DFT results

We ran PBEsol on SrFeN (space group P4/nmm) and found that its K0 is 78 GPa.
When BaSrZnGa (space group R3m) is calculated with r²SCAN, the theoretical density is 4.008 g/cc, the average nearest-neighbor distance is 2.988 angstrom, the lattice constant a is 4.465 angstrom, the unit-cell parameter c is 25.92 angstrom and the average Ga-site bond length (3 nearest neighbors) is 2.578 angstrom.
We ran LAK on ordered In0.5Al0.5N (space group P3m1) (uniaxial ε_[0001] = +1.5%, ε⊥ = 0) and found that its mh* (harmonic average over directions) is 0.524 m_e, its strain energy is 2.945 meV atom⁻¹ and its longitudinal stress in uniaxial tension (+) or compression (−) is 5.206 GPa.
When ordered Ga0.5Al0.5P (space group R3m) (+0.75% (0001) biaxial strain) is calculated with r²SCAN, the lowest zone-center optical phonon frequency (negative if imaginary) is 93.01 cm-1.
When Li2CaPbBr6 (space group R3) is calculated with HSE06, the lowest zone-center optical phonon frequency (negative if imaginary) is 42.56 cm-1.
We ran r²SCAN on Cu2ZrTe3 (space group C2/m) (external pressure of 2 GPa) (remark: without LO-TO splitting) and found that its maximum zone-center phonon frequency (no LO-TO splitting) is 244 cm-1.
We ran r²SCAN on Cs2Na2OIBr (space group I4mm) and found that its static εr is 8.
We ran PBEsol on ordered Mg0.5Zn0.5Zr (space group P4/mmm) and found that its average DOS within approximately ±0.2 eV of the Fermi level is 0.904 states/eV per atom, its polycrystalline shear modulus in the Voigt-Reuss-Hill approximation is 31.86 GPa, its Young's modulus (Voigt–Reuss–Hill average) is 85.24 GPa, its elastic constant C11 is 134.6 GPa, its elastic constant C12 is 49.48 GPa and its elastic constant C13 is 77.39 GPa.
When TiRu5Al4 (space group P4/mmm) is calculated with PBEsol, the electrical resistivity at 300 K is 12 μΩ·cm.
We ran PET-OMat-S+D3(BJ) (machine-learned potential) on Ag2HfI6 (space group R-3) and found that its lowest zone-center optical phonon frequency (negative if imaginary) is 15.58 cm-1.
When Sc2TiPtN (space group P4/mmm) is calculated with AM05, the average DOS within approximately ±0.2 eV of the Fermi level is 0.877 states/eV per atom.
When PtIn6 (space group P4/mmm) is calculated with SevenNet-0 (machine-learned potential), the formation energy per atom is -0.2 eV atom⁻¹.
When LiMg2AlO4 (space group I-42m) is calculated with r²SCAN (remark: without LO-TO splitting), the maximum zone-center phonon frequency (no LO-TO splitting) is 709 cm-1.
In experiments on unstrained TiS2 (P-3m1), the volume is 18.96 Å³/atom (diffraction). When 1T-TiS2 (space group P-3m1) ([11-20] axis strained uniaxially by -1%) is calculated with r²SCAN+rVV10, the volume per atom is 19 Å³/atom.
We ran PET-MAD-S 1.6 (machine-learned potential) on In4AlN4Sb (space group R3m) and found that its lowest zone-center optical phonon frequency (negative if imaginary) is 22.81 cm-1.
We ran PET-MAD-S 1.6 (machine-learned potential) on In3GaTeSeS2 (space group Pm) and found that its K0 is 24 GPa.
When unstrained LaAlO3 (R-3c) is measured, the volume is 10.85 Å³/atom (diffraction). When rhombohedral LaAlO3 (space group R-3c) ([0001] axis strained uniaxially by +0.8%) is calculated with PBEsol, the volume per atom is 11 Å³/atom.
We ran PBEsol on GeTe2 (space group I4/mcm) (remark: doubtful) and found that its average DOS within approximately ±0.4 eV of the Fermi level is 0.331 states/eV per atom.
We ran PBEsol on In2GaN3 (space group P-3m1) ([0001] axis strained uniaxially by -0.75%) and found that its lowest zone-center optical phonon frequency (negative if imaginary) is 107.3 cm-1, its average κL at 300 K is 3.934 W/(m·K), its κ_lat ⊥ c at 300 K is 3.816 W/(m·K), its phonon thermal conductivity along the c-axis at 300 K is 4.168 W/(m·K) and its Tr(κL)/3 at 300 K with zero isotopic mass variance is 3.938 W/(m·K).
We ran PBEsol on MgCdZn3Se5 (space group Imm2) (remark: doubtful) and found that its mean high-frequency relative permittivity is 6.904 and its long-wavelength refractive index n∞ averaged over polarisation directions is 2.627.
When Ga3P2As (space group P3m1) (biaxially strained by +3% in the (0001) plane, cell otherwise fixed) is calculated with HSE06, the calculated direct band gap is 1.639 eV.
We ran PBEsol on Al5P3Sb2 (space group R3m) and found that its lowest zone-center optical phonon frequency (negative if imaginary) is 38.89 cm-1.
When Zr2ZnGa (space group P4/mmm) is calculated with MACE-MPA-0 (machine-learned potential), the lowest zone-center optical phonon frequency (negative if imaginary) is 109.7 cm-1.
In experiments on TeO2 (P41212), the density is 5.9 g/cm³. When TeO2 (space group C2) is calculated with PBEsol, the lattice constant a is 7.027 angstrom, the unit cell dimension b is 4.739 angstrom, the unit-cell parameter c is 5.392 angstrom, the theoretical density is 5.926 g/cc, the average nearest-neighbor distance is 1.947 angstrom and the conventional unit-cell parameter β is 94.94 degrees.
We ran r²SCAN+rVV10+SOC on BaBi2S4 (space group R-3m) and found that its formation energy per atom is -0.9 eV atom⁻¹.
When Na2AuH5 (space group I4mm) is calculated with PET-OMat-S (machine-learned potential), the elastic constant C44 is 11.58 GPa, the Poisson's ratio (Hill) is 0.233, the longitudinal acoustic velocity (polycrystalline average) is 2.917 km/s, the transverse sound velocity vt of the polycrystalline aggregate is 1.721 km/s and the Debye temperature from elastic constants is 243.3 K.
We ran r²SCAN on Ta2V5 (space group I4/mmm) (remark: without LO-TO splitting) and found that its maximum zone-center phonon frequency (no LO-TO splitting) is 272 cm-1.
We ran DSH on InFeB2O6 (space group R-3) (remark: not the ground state) and found that its magnetic moment is 0.5 Bohr magnetons per atom.
We ran OFR2 on AlSiSe (space group R-3m) and found that its electron effective mass m* is 0.72 m_e.
When ScPd2Si2 (space group I4/mmm) is calculated with HSE06, the volume per atom is 16 Å³/atom.
When Ga2AlP3 (space group I-4m2) (external pressure of 3 GPa) is calculated with rSCAN, the calculated Eg is 1.9 eV.
We ran HSE06 on LiZnPSe4 (space group I-4) (on the lattice of LiZnPS4) and found that its calculated Eg is 2.3 eV.